Compound & Space group & Method & Remark & Formation enthalpy [eV per atom] & observed \\
\hline
CsCd₄P₂As & P4/mmm & HSE & - & -0.28 & - \\
Zr₂Bi & I4/mmm & r2SCAN+rVV10 & doubtful: it includes the strain energy of another functional's geometry & -0.44 & - \\
InB₄PAs₄ & I4̄ & r2SCAN+rVV10 & - & -0.02 & - \\
Sc₂RuSn & P4/mmm & GGA-PBEsol & - & -0.64 & - \\
TaNb & Fd3̄m & PET-OMAD-S (machine-learned potential) & - & 0.01 & - \\
LiNaGa₂S₄ & I4̄ & r²SCAN & - & -1.16 & - \\
cubic double perovskite Ba₂LuBiO₆ & - & r²SCAN & - & -2.68 & - \\
hexagonal Ni₃Sn & - & DFT-LDA & doubtful: it includes the strain energy of another functional's geometry & -0.16 & formation enthalpy = -93.8 kJ/mol \\
Hf₃As₄ & I4̄3d & GGA-PBEsol & - & -0.85 & - \\
Hf₂ZrTiSe₈ & C2/m & rVV10 & - & -1.23 & - \\
Ca₃MgN & Pm3̄m & HSE & - & -0.40 & - \\
Cu₂HgGeTeSSe₂ & P1 & HSE & - & -0.32 & - \\
Ta₂NbRu₂Cu & P4mm & BEEF-vdW & - & -0.13 & - \\
W₂Ti₂Ge₃Si₅ & P4mm & SevenNet-l3i5 (machine-learned potential) & - & -0.27 & - \\
TaNbN₂ & Pmc2₁ & HSE & doubtful: it includes the strain energy of another functional's geometry & -0.84 & - \\
MgSnPBi & I2₁2₁2₁ & GGA-PBEsol & - & -0.10 & - \\